We ran r2SCAN meta-GGA on intermetallic SrAg5Al7 (space group Imm2) and found that its unit cell dimension a is 5.500 Å, its cell parameter along the b axis is 9.315 Å and its unit-cell parameter c is 9.186 Å. When ordered Hg0.5Zn0.5Se0.5Te0.5 (space group P1) is calculated with r2SCAN meta-GGA, the unit cell dimension a is 4.340 Å, the cell parameter along the b axis is 7.478 Å and the unit-cell parameter c is 7.516 Å. We ran r2SCAN meta-GGA on a zinc atom occupying a germanium lattice site (ZnGe) in Ti4Co7Ge6 (titanium cobalt germanide) (space group Im-3m) (1 in every 12 substituted) and found that its unit cell dimension a is 7.587 Å, its doped-site bond distance d_avg, averaged over the 5 nearest neighbours is 2.453 Å and its relative change in volume per atom is -0.164 %. We ran r2SCAN meta-GGA on Cl substituting for S (next to 1 Cu and 2 Pt) in CuPtBiS3 (space group P212121) (1 in 24) and found that its unit cell dimension a is 4.966 Å, its cell parameter along the b axis is 7.770 Å, its unit-cell parameter c is 12.61 Å, its doped-site bond distance d_avg, averaged over the 3 nearest neighbours is 2.463 Å and its relative change in volume per atom is 0.256 %. We ran HSE06 hybrid DFT on Ca2B2SiO7 (space group P-421m) and found that its unit cell dimension a is 7.096 Å, its unit-cell parameter c is 4.817 Å, its calculated density is 3.311 g/cc, its mean NN distance is 1.632 Å and its minimum atomic pair distance r_min is 1.382 Å. In experiments on Ca2B2SiO7 (P-421m), a = 7.125, c = 4.818 Å (diffraction). We ran r2SCAN meta-GGA on an indium atom occupying an aluminum lattice site (InAl) (site 1 of 3) in orthorhombic MnAl6 (1 in every 24 substituted) and found that its unit cell dimension a is 7.515 Å, its cell parameter along the b axis is 6.413 Å, its unit-cell parameter c is 8.851 Å, its doped-site bond distance d_avg, averaged over the 11 nearest neighbours is 2.827 Å and its relative change in volume per atom is 1.936 %. We ran DFT (PBEsol) on a film, in (100) orientation, of intermetallic AuIn8Bi2 (roughly 8 angstroms thick, using the ordered phase's crystallographic axes) and found that its unit cell dimension a is 4.847 Å, its cell parameter along the b axis is 7.199 Å, its mean NN distance is 2.948 Å and its thickness d from the bottommost to the topmost atom is 6.154 Å. We ran HSE06 hybrid DFT on Tl2PdClBr3 (space group Amm2) and found that its unit cell dimension a is 4.401 Å, its cell parameter along the b axis is 10.41 Å, its unit-cell parameter c is 10.76 Å, its calculated density is 5.323 g/cc, its mean NN distance is 2.672 Å and its minimum atomic pair distance r_min is 2.320 Å. We ran r2SCAN meta-GGA on ordered W0.5Mo0.5Ge0.25Si1.75 (space group Cm) and found that its unit cell dimension a is 9.084 Å, its cell parameter along the b axis is 9.110 Å and its unit-cell parameter c is 4.541 Å. We ran DFT (PBEsol) on a rhodium atom occupying a tin lattice site (RhSn) in stannic sulfide (space group I41/amd) (1 in every 8 substituted) and found that its unit cell dimension a is 7.269 Å, its unit-cell parameter c is 10.29 Å, its doped-site bond distance d_avg, averaged over the 6 nearest neighbours is 2.357 Å and its relative change in volume per atom is -2.080 %. When a lead atom occupying a phosphorus lattice site (PbP) in wurtzite-derived Mg2PN3 (1 in every 8 substituted) is calculated with r2SCAN meta-GGA, the unit cell dimension a is 9.837 Å, the cell parameter along the b axis is 5.679 Å, the unit-cell parameter c is 4.835 Å, the doped-site bond distance d_avg, averaged over the 4 nearest neighbours is 2.097 Å and the relative change in volume per atom is 4.393 %. We ran r2SCAN meta-GGA on a hafnium atom occupying a titanium lattice site (HfTi) (14-fold site) in ordered TiPtCuIn0.5Al0.5 (space group P-4m2) (1 in every 8 substituted) and found that its unit cell dimension a is 4.362 Å, its unit-cell parameter c is 6.389 Å, its doped-site bond distance d_avg, averaged over the 14 nearest neighbours is 2.959 Å and its relative change in volume per atom is 0.984 %. We ran HSE06 hybrid DFT on a cobalt atom occupying a copper lattice site (CoCu) in Sr2Cu2HfSe5 (strontium copper hafnium selenide) (space group C2/m) (16.7% Co substitution) and found that its unit cell dimension a is 13.58 Å, its cell parameter along the b axis is 4.035 Å, its unit-cell parameter c is 9.687 Å, its doped-site bond distance d_avg, averaged over the 4 nearest neighbours is 2.444 Å and its relative change in volume per atom is -0.060 %. We ran r2SCAN meta-GGA on a tungsten atom occupying a bismuth lattice site (WBi) in La4BiAs2Se (space group P2/m) (1 in every 4 substituted) and found that its unit cell dimension a is 7.683 Å, its cell parameter along the b axis is 4.425 Å, its unit-cell parameter c is 7.699 Å, its doped-site bond distance d_avg, averaged over the 6 nearest neighbours is 2.953 Å and its relative change in volume per atom is -1.002 %. We ran r2SCAN meta-GGA on Si substituting for P in CoPSe (space group Pca21) (1 in 8) and found that its unit cell dimension a is 5.588 Å, its cell parameter along the b axis is 5.624 Å, its unit-cell parameter c is 5.576 Å, its doped-site bond distance d_avg, averaged over the 4 nearest neighbours is 2.314 Å and its relative change in volume per atom is 0.553 %. When a titanium atom occupying a scandium lattice site (TiSc) in K3ScCl6 (potassium scandium chloride) (space group R-3) (1 in every 4 substituted) is calculated with HSE06 hybrid DFT, the unit cell dimension a is 7.720 Å, the unit-cell parameter c is 17.98 Å, the doped-site bond distance d_avg, averaged over the 6 nearest neighbours is 2.443 Å and the relative change in volume per atom is -0.791 %. We ran r2SCAN meta-GGA on Ge substituting for Ni in L12 Ni3Sn (space group Pm-3m) (1 in 24) and found that its unit cell dimension a is 3.706 Å, its doped-site bond distance d_avg, averaged over the 12 nearest neighbours is 2.627 Å and its relative change in volume per atom is 1.428 %. We ran r2SCAN meta-GGA on a hafnium atom occupying an indium lattice site (HfIn) in copper indium ditelluride (space group I-42d) (1 in every 8 substituted) and found that its unit cell dimension a is 6.231 Å, its unit-cell parameter c is 12.52 Å, its doped-site bond distance d_avg, averaged over the 4 nearest neighbours is 2.778 Å and its relative change in volume per atom is 0.215 %. We ran r2SCAN meta-GGA on Y2Rh4AlGe3 (yttrium rhodium aluminum germanide) (space group P-4m2) and found that its unit cell dimension a is 4.120 Å and its unit-cell parameter c is 10.30 Å. When a substitutional ruthenium impurity (RuGe) in hexagonal-diamond germanium (1 in every 48 substituted) is calculated with r2SCAN meta-GGA, the unit cell dimension a is 3.990 Å, the unit-cell parameter c is 6.595 Å, the doped-site bond distance d_avg, averaged over the 4 nearest neighbours is 2.373 Å and the relative change in volume per atom is -0.239 %. When Sr2Ag4In3Al (space group P-4m2) is calculated with r2SCAN meta-GGA, the unit cell dimension a is 4.611 Å and the unit-cell parameter c is 11.56 Å. We ran r2SCAN meta-GGA on BeCd4SSe4 (space group R3m) and found that its unit cell dimension a is 4.154 Å and its unit-cell parameter c is 51.74 Å. When intermetallic CeNiZn (space group P-62m) is calculated with r2SCAN meta-GGA, the unit cell dimension a is 7.010 Å and the unit-cell parameter c is 3.801 Å. Experiment gives it a = 7.141, c = 3.888 Å. When BiAlF6 (bismuth aluminum fluoride) (space group R-3) is calculated with r2SCAN meta-GGA, the unit cell dimension a is 5.195 Å and the unit-cell parameter c is 14.19 Å.